Crystal & Space group & System & experiment & Method & Remark & Result \\
\hline
rhombohedral barium lanthanum tantalum oxide Ba2LaTaO6 & R-3 & +1.5% uniaxial strain parallel to [1-100] & - & AM05 & doubtful & me* 0.75 m_e \\
tetragonal magnesium tin sulfide MgSnS2 & P4/mmm & - & - & r2SCAN & - & average DOS within approximately ±0.4 eV of the Fermi level 0.048 states/eV per atom; relative energy vs. Pmmm ordering 53.26 meV/atom \\
monoclinic intermetallic NbTa2W8 & C2/m & - & - & PBEsol & - & ΔEf -0.1 eV/atom \\
monoclinic scandium hafnium nitride Sc5HfN5 & C2/m & - & - & r2SCAN & - & lattice constant a 10.12 angstrom; b-axis lattice constant 4.500 angstrom; lattice constant c 6.380 angstrom; mass per unit volume 5.709 g/cc; mean NN distance 2.211 angstrom; angle β between the conventional lattice vectors a and c 108.6 deg \\
tetragonal intermetallic TaW2Re4 & I4mm & - & - & SCAN+rVV10 & - & average DOS within approximately ±0.2 eV of the Fermi level 0.696 states/eV per atom \\
tetragonal magnesium cobalt boride MgCo2B2 & I4/mmm & - & - & HSE06 & - & bulk elastic modulus 184 GPa \\
tetragonal barium lanthanum aluminum oxide BaLaAl2O6 & P4/mmm & - & - & r2SCAN & - & ΔEf -3.2 eV/atom \\
Mg2GeSn3O6 & Cm & - & - & MACE-MPA-0 (machine-learned potential) & - & average volume per atom 18 Å^3/atom \\
tetragonal intermetallic Fe2CoPd & I4/mmm & - & - & EAM (force field) & - & bulk elastic modulus 158 GPa \\
monoclinic C22H14N2 & P2_1/c & pressurized to 4 GPa & C22H14N2 (P21/c) at ambient pressure: volume 9.59 Å³/atom (293 K, diffraction) & HSE06+D3 & - & average volume per atom 8 Å^3/atom \\
monoclinic La8Sb2Te4SeS & C2/m & - & - & PBEsol & - & bulk elastic modulus 64 GPa \\
trigonal SnTi3C2Se2 & P3m1 & pressurized to 2 GPa & - & PBEsol & - & average DOS within approximately ±0.2 eV of the Fermi level 0.376 states/eV per atom \\
orthorhombic copper zinc silicon selenide (Cu2ZnSiSe4) & Pmn2_1 & (010)-plane biaxial strain: +2% & - & HSE06 & - & average volume per atom 22 Å^3/atom \\
tetragonal intermetallic V8Re & I4/mmm & - & - & PET-OMat-S (machine-learned potential) & - & c44 17.61 GPa; Voigt-Reuss-Hill Poisson ratio ν_VRH 0.421; longitudinal acoustic velocity (polycrystalline average) 5.325 km s⁻¹; polycrystalline shear wave velocity 1.964 km s⁻¹; elastic-constant Debye temperature TD 278.4 K \\
tetragonal cesium lead mercury chloride Cs2PbHgCl6 & P4/mmm & P4/mmm-ordered, unlike-pair fraction 67% & - & HSE06 & - & calculated bandgap 1.6 eV \\
trigonal InGa3NAs3 & P3m1 & - & - & rMGGAC & - & calculated bandgap 0.0 eV \\
tetragonal rubidium tantalum niobium nitride Rb4TaNb3N8 & P-4 & in the unit cell of K4TaNb3N8 & - & r2SCAN & - & photon energy at which the absorption coefficient reaches 10 μm⁻¹ 2.909 eV; reflectance at 589 nm 21.84 %; refractive index at 589 nm 2.755; Im(ñ) at 589 nm 0.000; refractive index at 193 nm 2.187; Im(ñ) at 193 nm 1.158 \\
V2PdAuNi8 & P-4m2 & - & - & MACE-MPA-0 (machine-learned potential) & - & average volume per atom 12 Å^3/atom \\
D022 NbPd3 & I4/mmm & - & - & PBEsol & - & reflectance at 589 nm 54.45 %; refractive index at 589 nm 4.982; Im(ñ) at 589 nm 2.821; refractive index at 193 nm 0.937; Im(ñ) at 193 nm 2.292 \\
simple cubic phosphorus & - & - & P (Cmce): volume 19.03 Å³/atom (293 K, diffraction) & vdW-DF2 & - & average volume per atom 17 Å^3/atom \\
In3GaAs4 & Amm2 & +1.5% biaxial strain in the (001) plane & - & r2SCAN & - & energy difference ΔE with respect to the unstrained lattice 3.989 meV/atom; average in-plane stress (tensile positive) 1.433 GPa \\
tetragonal Sr2Ca2AsBiO & I4mm & - & - & LDA (VWN) & - & calculated lowest direct band-gap energy E_dir 0.892 eV \\
tetragonal intermetallic VMnAl2 & P4/mmm & (001)-plane biaxial strain: -3% & - & r2SCAN & doubtful & orbital contribution to the magnetic moment of the most magnetic element 0.016 Bohr magnetons; energy difference ΔE with respect to the unstrained lattice 23.52 meV/atom; average in-plane stress (tensile positive) -9.598 GPa \\
tetragonal intermetallic AgInSn & P4mm & pressurized to 4 GPa & - & WC & - & average DOS within approximately ±0.2 eV of the Fermi level 0.422 states/eV per atom \\